First-principles data

When S substituting for Se in SrSeO3 [Pnma] (1 in 8) is calculated with r2SCAN+rVV10, the calculated widest band gap in the vicinity of the Fermi level is 4.052 eV and the calculated HOMO-LUMO gap is 4.052 eV. When SrPtO3 [Cmcm] is calculated with B1WC, the calculated widest band gap in the vicinity of the Fermi level is 2.542 eV and the calculated HOMO-LUMO gap is 2.542 eV. When B_Si in orthorhombic CoCs2O4Si [Cmc21, No. 36] (1 in 4) is calculated with hybrid DFT (HSE06) (remark: doubtful), the calculated widest band gap in the vicinity of the Fermi level is 1.625 eV. When Vac_Sn[0] in tetragonal MgS4SnTl2 [I-42m, No. 121] (32-atom cell) is calculated with DFT (LDA) (remark: doubtful: the cell's symmetry or starting geometry may have kept it from a lower structure), the calculated widest band gap in the vicinity of the Fermi level is 0.576 eV and the calculated HOMO-LUMO gap is 0.000 eV. We ran hybrid DFT (HSE06) on Ga_In[0] (site 1 of 2) in monoclinic ordered In0.25Ga0.125Al0.625N [Cm, No. 8] (32-atom cell) and found that its calculated widest band gap in the vicinity of the Fermi level is 3.333 eV and its calculated HOMO-LUMO gap is 3.333 eV. When trigonal Al4As3Ga2P3 [P3m1, No. 156] is calculated with HSE12s, the calculated widest band gap in the vicinity of the Fermi level is 1.945 eV and the calculated HOMO-LUMO gap is 1.945 eV. When rhombohedral CrIn2O6Sc [R3, No. 146] is calculated with TASK, the calculated widest band gap in the vicinity of the Fermi level is 2.606 eV and the calculated HOMO-LUMO gap is 2.606 eV. We ran LDA+U on tetragonal potassium niobate and found that its calculated widest band gap in the vicinity of the Fermi level is 1.411 eV and its calculated HOMO-LUMO gap is 1.411 eV. We ran DFT (PBEsol) on orthorhombic Ta2O5 (tantalum pentoxide) [Cmmm, No. 65] and found that its calculated widest band gap in the vicinity of the Fermi level is 2.103 eV and its calculated HOMO-LUMO gap is 2.103 eV. In experiments on Ta2O5 (phase not stated), the band gap is 3.9 eV. When monoclinic ordered In0.5Ga0.25Al0.25P [Pm, No. 6] is calculated with mTASK, the calculated widest band gap in the vicinity of the Fermi level is 2.468 eV and the calculated HOMO-LUMO gap is 2.468 eV. Experiment gives In0.5Ga0.25Al0.25P (alloy, F-43m) a band gap of 2.25 eV (disordered alloy, at direct-indirect crossover composition). We ran hybrid DFT (HSE06) on Co_Sn (6-fold site) in monoclinic Sn3O4 (tritin tetroxide) [P21/c, No. 14] (1 in 12) (remark: doubtful: the moment doesn't fit the electron count, so bands are partly filled on this k-mesh) and found that its calculated widest band gap in the vicinity of the Fermi level is 1.283 eV, its calculated HOMO-LUMO gap is 0.000 eV, its total spin magnetic moment of the cell is 1.75 μ_B and its largest single-site spin moment (m_max) is 2.067 μ_B. Experiment gives Sn3O4 (P21/c) a band gap of 2.61 eV (nanostructure, diffuse reflectance). When Hf substituting for Sc (site 2 of 2) in Sc2PbZrO6 [R3] (1 in 8) is calculated with DFT (r2SCAN) (remark: doubtful: the moment doesn't fit the electron count, so bands are partly filled on this k-mesh), the calculated widest band gap in the vicinity of the Fermi level is 3.449 eV and the calculated HOMO-LUMO gap is 0.000 eV.